{"compound": "BAs", "space_group": "P-6m2", "expt.": "BAs (cubic, F-43m): Young's modulus 388 GPa (single crystal); BAs (zinc blende, F-43m): shear modulus 128 GPa (single crystal, from measured elastic constants)", "method": "rev-vdW-DF2", "Hill shear modulus [GPa]": 38.89, "Young's modulus (Voigt–Reuss–Hill average) [GPa]": 96.02, "C11 [GPa]": 336.0, "C12 [GPa]": 97.93, "C13 [GPa]": -0.16}
{"compound": "LiBiO3", "space_group": "R-3c", "method": "SevenNet-0+D3(BJ) (machine-learned potential)", "Hill shear modulus [GPa]": 51.63, "Young's modulus (Voigt–Reuss–Hill average) [GPa]": 132.6, "C11 [GPa]": 183.7, "C12 [GPa]": 77.94, "C13 [GPa]": 70.05, "C33 [GPa]": 130.7}
{"compound": "LiScO2", "space_group": "Pnma", "method": "PBEsol", "Hill shear modulus [GPa]": 45.53, "Young's modulus (Voigt–Reuss–Hill average) [GPa]": 118.3, "Poisson's ratio (Voigt–Reuss–Hill average)": 0.299, "polycrystalline longitudinal sound velocity [km s⁻¹]": 7.251, "aggregate shear-wave velocity VS [km s⁻¹]": 3.882}
{"compound": "C15 CaPd2", "space_group": "Fd-3m", "method": "PET-OMat-S (machine-learned potential)", "Hill shear modulus [GPa]": 35.73, "Young's modulus (Voigt–Reuss–Hill average) [GPa]": 94.70, "C11 [GPa]": 123.1, "C12 [GPa]": 73.87, "C44 [GPa]": 45.85, "Poisson's ratio (Voigt–Reuss–Hill average)": 0.325}
{"compound": "zirconium manganese aluminum arsenide (ZrMn6Al3As3)", "space_group": "P-6m2", "method": "PET-OMat-S (machine-learned potential)", "Hill shear modulus [GPa]": 94.56, "Young's modulus (Voigt–Reuss–Hill average) [GPa]": 230.6, "C11 [GPa]": 284.9, "C12 [GPa]": 94.69, "C13 [GPa]": 49.07, "C33 [GPa]": 279.7}
{"compound": "elemental silicon", "expt.": "shear modulus 64.1 GPa, Young's modulus 165 GPa (bulk), C11 165.7 GPa (cubic, single crystal), C12 63.9 GPa (cubic, single crystal, 298 K), C44 79.6 GPa (cubic, single crystal, 298 K), Poisson's ratio 0.28 (diamond cubic, 300 K, (100) orientation)", "method": "MACE-MPA-0 (machine-learned potential)", "Hill shear modulus [GPa]": 49.17, "Young's modulus (Voigt–Reuss–Hill average) [GPa]": 124.0, "C11 [GPa]": 127.3, "C12 [GPa]": 65.87, "C44 [GPa]": 67.37, "Poisson's ratio (Voigt–Reuss–Hill average)": 0.261}
{"compound": "HfZrO4", "space_group": "P-4m2", "method": "PBEsol", "Hill shear modulus [GPa]": 75.01, "Young's modulus (Voigt–Reuss–Hill average) [GPa]": 199.9, "C11 [GPa]": 387.1, "C12 [GPa]": 234.4, "C13 [GPa]": 68.18}
{"compound": "indium gallium aluminum phosphide (In3Ga2AlP6)", "space_group": "C222", "system": "on the lattice of In3Ga2AlAs6", "method": "PBEsol", "Hill shear modulus [GPa]": 36.46, "Young's modulus (Voigt–Reuss–Hill average) [GPa]": 85.56, "Poisson's ratio (Voigt–Reuss–Hill average)": 0.173, "polycrystalline longitudinal sound velocity [km s⁻¹]": 4.923, "aggregate shear-wave velocity VS [km s⁻¹]": 3.094}
{"compound": "WC-type tantalum mononitride", "expt.": "TaN (hcp): Young's modulus 575.6 GPa", "method": "PET-MAD-S 1.6 (machine-learned potential)", "Hill shear modulus [GPa]": 222.0, "Young's modulus (Voigt–Reuss–Hill average) [GPa]": 519.0, "C11 [GPa]": 549.1, "C12 [GPa]": 134.6, "C13 [GPa]": 74.04, "C33 [GPa]": 692.4}
{"compound": "Pt2CuAl2", "space_group": "P3m1", "method": "MACE-MPA-0 (machine-learned potential)", "Hill shear modulus [GPa]": 42.55, "Young's modulus (Voigt–Reuss–Hill average) [GPa]": 116.3, "C11 [GPa]": 200.6, "C12 [GPa]": 117.8, "C13 [GPa]": 104.6, "C33 [GPa]": 261.1}
{"compound": "strontium hafnium titanium oxide (Sr3HfTi2O9)", "space_group": "P-3m1", "method": "PBEsol", "Hill shear modulus [GPa]": 109.5, "Young's modulus (Voigt–Reuss–Hill average) [GPa]": 273.0, "C11 [GPa]": 322.2, "C12 [GPa]": 106.8, "C13 [GPa]": 113.8}
{"compound": "Sn3SiO8", "space_group": "C2", "method": "SevenNet-l3i5 (machine-learned potential)", "Hill shear modulus [GPa]": 41.70, "Young's modulus (Voigt–Reuss–Hill average) [GPa]": 110.5, "Poisson's ratio (Voigt–Reuss–Hill average)": 0.324, "polycrystalline longitudinal sound velocity [km s⁻¹]": 5.505, "aggregate shear-wave velocity VS [km s⁻¹]": 2.807, "elastic Debye temperature θD [K]": 394.3}
{"compound": "vanadium nickel silicide (VNi3Si8)", "space_group": "Cmmm", "method": "PET-OMat-S (machine-learned potential)", "Hill shear modulus [GPa]": 36.77, "Young's modulus (Voigt–Reuss–Hill average) [GPa]": 101.1}
{"compound": "ScGa2Al3N6", "space_group": "Cm", "method": "PET-MAD-S 1.6 (machine-learned potential)", "Hill shear modulus [GPa]": 97.31, "Young's modulus (Voigt–Reuss–Hill average) [GPa]": 248.8, "Poisson's ratio (Voigt–Reuss–Hill average)": 0.278, "polycrystalline longitudinal sound velocity [km s⁻¹]": 8.626, "aggregate shear-wave velocity VS [km s⁻¹]": 4.781, "elastic Debye temperature θD [K]": 705.4}
{"compound": "Cd4SSeTe2", "space_group": "P-42m", "method": "PET-OMat-S+D3(BJ) (machine-learned potential)", "Hill shear modulus [GPa]": 12.69, "Young's modulus (Voigt–Reuss–Hill average) [GPa]": 34.89, "C11 [GPa]": 57.22, "C12 [GPa]": 42.36, "C13 [GPa]": 41.15, "C33 [GPa]": 55.13}
{"compound": "Al3SbAs2O12", "space_group": "C2", "method": "SevenNet-l3i5 (machine-learned potential)", "Hill shear modulus [GPa]": 20.60, "Young's modulus (Voigt–Reuss–Hill average) [GPa]": 49.56, "Poisson's ratio (Voigt–Reuss–Hill average)": 0.203, "polycrystalline longitudinal sound velocity [km s⁻¹]": 4.066, "aggregate shear-wave velocity VS [km s⁻¹]": 2.482, "elastic Debye temperature θD [K]": 330.7}
{"compound": "Zn2SeO", "space_group": "P3m1", "method": "MACE-MPA-0 (machine-learned potential)", "Hill shear modulus [GPa]": 16.30, "Young's modulus (Voigt–Reuss–Hill average) [GPa]": 45.41, "C11 [GPa]": 88.73, "C12 [GPa]": 71.03, "C13 [GPa]": 47.25, "C33 [GPa]": 130.7}
{"compound": "tantalum titanium silicide (TaTi3Si4)", "space_group": "Pmmm", "method": "PET-OMAD-S (machine-learned potential)", "Hill shear modulus [GPa]": 51.65, "Young's modulus (Voigt–Reuss–Hill average) [GPa]": 138.2, "Poisson's ratio (Voigt–Reuss–Hill average)": 0.338, "polycrystalline longitudinal sound velocity [km s⁻¹]": 5.818, "aggregate shear-wave velocity VS [km s⁻¹]": 2.880, "elastic Debye temperature θD [K]": 394.1}
{"compound": "Fe-Mn-Sn compound FeMn2Sn", "space_group": "Fm-3m", "method": "PET-OMat-S (machine-learned potential)", "Hill shear modulus [GPa]": 30.26, "Young's modulus (Voigt–Reuss–Hill average) [GPa]": 84.68, "C11 [GPa]": 142.8, "C12 [GPa]": 138.1, "C44 [GPa]": 89.80, "Poisson's ratio (Voigt–Reuss–Hill average)": 0.399}
{"compound": "scandium gallium aluminum nitride (Sc4GaAl3N8)", "space_group": "Pm", "method": "PET-OMAD-S (machine-learned potential)", "Hill shear modulus [GPa]": 151.0, "Young's modulus (Voigt–Reuss–Hill average) [GPa]": 366.8, "Poisson's ratio (Voigt–Reuss–Hill average)": 0.214, "polycrystalline longitudinal sound velocity [km s⁻¹]": 9.492, "aggregate shear-wave velocity VS [km s⁻¹]": 5.723, "elastic Debye temperature θD [K]": 875.6}
{"compound": "SnSi5Ge6", "space_group": "Cm", "method": "PET-OMAD-S (machine-learned potential)", "Hill shear modulus [GPa]": 39.51, "Young's modulus (Voigt–Reuss–Hill average) [GPa]": 99.97}
{"compound": "antiperovskite Sc3TlC", "method": "PBEsol", "Hill shear modulus [GPa]": 88.42, "Young's modulus (Voigt–Reuss–Hill average) [GPa]": 207.6, "C11 [GPa]": 233.7, "C12 [GPa]": 42.20, "C44 [GPa]": 83.85, "Poisson's ratio (Voigt–Reuss–Hill average)": 0.174}
{"compound": "titanium molybdenum nickel silicide (TiMoNi2Si2)", "space_group": "Pmc21", "method": "SevenNet-0 (machine-learned potential)", "Hill shear modulus [GPa]": 50.42, "Young's modulus (Voigt–Reuss–Hill average) [GPa]": 138.8, "Poisson's ratio (Voigt–Reuss–Hill average)": 0.377, "polycrystalline longitudinal sound velocity [km s⁻¹]": 6.140, "aggregate shear-wave velocity VS [km s⁻¹]": 2.731, "elastic Debye temperature θD [K]": 390.2}
{"compound": "MoTiN2", "space_group": "P4/mmm", "method": "MACE-MPA-0 (machine-learned potential)", "Hill shear modulus [GPa]": 79.70, "Young's modulus (Voigt–Reuss–Hill average) [GPa]": 218.4, "C11 [GPa]": 402.0, "C12 [GPa]": 305.8, "C13 [GPa]": 143.0, "C33 [GPa]": 534.4}
{"compound": "Ga4AsPN2", "space_group": "P-42m", "method": "PET-OMAD-S (machine-learned potential)", "Hill shear modulus [GPa]": 66.76, "Young's modulus (Voigt–Reuss–Hill average) [GPa]": 166.7, "C11 [GPa]": 177.7, "C12 [GPa]": 87.05, "C13 [GPa]": 72.40, "C33 [GPa]": 175.1}
{"compound": "stannous oxide", "space_group": "Pnma", "method": "rVV10", "Hill shear modulus [GPa]": 11.32, "Young's modulus (Voigt–Reuss–Hill average) [GPa]": 28.61, "Poisson's ratio (Voigt–Reuss–Hill average)": 0.263, "polycrystalline longitudinal sound velocity [km s⁻¹]": 2.498, "aggregate shear-wave velocity VS [km s⁻¹]": 1.416}
{"compound": "Al4InN5", "space_group": "R-3m", "method": "MACE-MPA-0 (machine-learned potential)", "Hill shear modulus [GPa]": 152.0, "Young's modulus (Voigt–Reuss–Hill average) [GPa]": 372.3, "C11 [GPa]": 447.8, "C12 [GPa]": 133.9, "C13 [GPa]": 83.27, "C33 [GPa]": 531.6}
{"compound": "cadmium germanium nitride", "space_group": "R3m", "method": "PET-MAD-S 1.6 (machine-learned potential)", "Hill shear modulus [GPa]": 51.56, "Young's modulus (Voigt–Reuss–Hill average) [GPa]": 136.3, "C11 [GPa]": 183.8, "C12 [GPa]": 77.71, "C13 [GPa]": 87.43, "C33 [GPa]": 308.4}
{"compound": "B1 lead sulphide", "system": "started as rocksalt", "expt.": "shear modulus 33 GPa (cubic, polycrystal, 293 K, isotropic average from single-crystal data), Young's modulus 84 GPa (cubic, polycrystal, 293 K), C11 127 GPa (galena, single crystal, 298 K), C12 29.8 GPa (galena, single crystal, 298 K), C44 24.8 GPa (galena, single crystal, 298 K), Poisson's ratio 0.267 (isotropic-solid value)", "method": "LDA", "Hill shear modulus [GPa]": 34.49, "Young's modulus (Voigt–Reuss–Hill average) [GPa]": 87.86, "C11 [GPa]": 162.5, "C12 [GPa]": 15.77, "C44 [GPa]": 19.69, "Poisson's ratio (Voigt–Reuss–Hill average)": 0.274}
{"compound": "Lu-Tl compound LuTl3", "space_group": "Pm-3m", "method": "MACE-MPA-0 (machine-learned potential)", "Hill shear modulus [GPa]": 16.80, "Young's modulus (Voigt–Reuss–Hill average) [GPa]": 45.42, "C11 [GPa]": 65.51, "C12 [GPa]": 44.07, "C44 [GPa]": 22.70, "Poisson's ratio (Voigt–Reuss–Hill average)": 0.352}
{"compound": "ZrOSe", "space_group": "P4/nmm", "method": "PBE", "Hill shear modulus [GPa]": 76.78, "Young's modulus (Voigt–Reuss–Hill average) [GPa]": 195.4, "C11 [GPa]": 241.2, "C12 [GPa]": 123.9, "C13 [GPa]": 94.52}
{"compound": "tantalum niobium nitride (Ta2Nb3N5)", "space_group": "P-6m2", "method": "PBE", "Hill shear modulus [GPa]": 225.6, "Young's modulus (Voigt–Reuss–Hill average) [GPa]": 548.9, "C11 [GPa]": 595.2, "C12 [GPa]": 199.6, "C13 [GPa]": 136.1, "C33 [GPa]": 780.2}